DFT results

Compound	Symmetry	System	Theory	Result	lab value
Cs2NH5	Cm, no. 8	-	PET-MAD-S 1.6 (machine-learned potential)	formation energy -0.25 eV per atom	-
MoNi4	I4/m, no. 87	-	HISS	computed band gap 0.00 eV	band gap 0 eV (metallic, no gap)
(110)-oriented Hf2MnRh surface	P4/mmm, no. 123	11.2 Å slab	GGA-PBEsol	net magnetic moment 0.21 μB per atom	-
InGaTe2	P-3m1, no. 164	-	LDA	computed smallest direct gap 0.168 eV	-